Simulation summary

ordered Cs0.4Na0.2Li0.4Br in P1, triclinic / DFT (PBEsol) / computed smallest direct gap: 4.137 eV
C28H15N5 in P-1, triclinic, at 1 GPa / HSE06+D3(BJ) (remark: doubtful) / computed smallest direct gap: 0.419 eV
ordered BaSrSi0.5Ge0.5 in P-4m2, tetragonal / DFT-LDA (remark: doubtful: the gap is so narrow that the bands may be crossed or inverted) / computed smallest direct gap: 0.089 eV
hexagonal close-packed argon, at 4 GPa / r2SCAN+rVV10 / computed smallest direct gap: 10.12 eV [experiment: Ar (solid, Fm-3m) at ambient pressure: band gap = 13.85 eV (exciton series limit, solidified gas, electron energy loss)]
Pt3S5Se in R3, rhombohedral, fixed Mo3S5Se cell / r2SCAN+rVV10 / computed smallest direct gap: 1.063 eV
Li2HgGeS2Se2 in Fmm2, orthorhombic / evGW0@r2SCAN / computed smallest direct gap: 2.717 eV
calcium squarate in I41/amd, tetragonal / B1WC / computed smallest direct gap: 5.436 eV
LaPtSbO6 in P312, -2.4% biaxial strain in the (10-10) plane / DFT (PBEsol) / computed smallest direct gap: 2.450 eV
Ge2STe in R3m, -1.5% biaxial strain in the (0001) plane / optB86b-vdW / computed smallest direct gap: 0.565 eV
CTe2 in Pnma / B3LYP / computed smallest direct gap: 2.197 eV
CaN6 in Fddd / HSE06 hybrid DFT / computed smallest direct gap: 4.772 eV
calcium selenite in P21/c, monoclinic / r2SCANh / computed smallest direct gap: 5.815 eV
C2H4O2SSe in Pc, -1% uniaxial strain along [010] / DD-PBE0 / computed smallest direct gap: 6.245 eV
C16Co3CrNO14 in P21/m, monoclinic, at 2 GPa / r2SCAN+rVV10 / computed smallest direct gap: 1.851 eV
Ga2AlAs3 in I-4m2, +2.4% biaxial strain in the (001) plane, other dimensions held / GW (G0W0@PBE) / computed smallest direct gap: 1.235 eV
chalcopyrite AgGaS2 in I-42d, +3% uniaxial strain along [100] / WC / computed smallest direct gap: 0.963 eV [experiment: unstrained AgGaS2 (chalcopyrite, I-42d): band gap = 2.7 eV (298 K)]
C12H12N2Po2 in P-1 / DSH / computed smallest direct gap: 2.487 eV
C7H3F2P in P21/m, monoclinic / HSE06+D3(BJ) / computed smallest direct gap: 3.649 eV
wurtzite indium(III) arsenide, +3% [0001] uniaxial strain, lateral dimensions fixed / PBE0 / computed smallest direct gap: 0.854 eV [experiment: InAs (wurtzite, P63mc): band gap = 0.48 eV (nanostructure, 10 K, polarized photocurrent spectroscopy)]
C8H8BrNO2 in P21 / HSE06+D3(BJ) / computed smallest direct gap: 3.606 eV
MgAl10O16 in R3m, rhombohedral / PBE0 / computed smallest direct gap: 7.483 eV
In2Ga5P7 in R3m, rhombohedral, uniaxially strained by +4.5% along [0001] / GAM / computed smallest direct gap: 1.001 eV
Al4NPAs2 in P3m1, on the lattice of Ga4NPAs2 / HSE06 hybrid DFT / computed smallest direct gap: 0.444 eV
MgScNO in Pbcm, orthorhombic, at 4.5 GPa / DFT (PBEsol) / computed smallest direct gap: 1.437 eV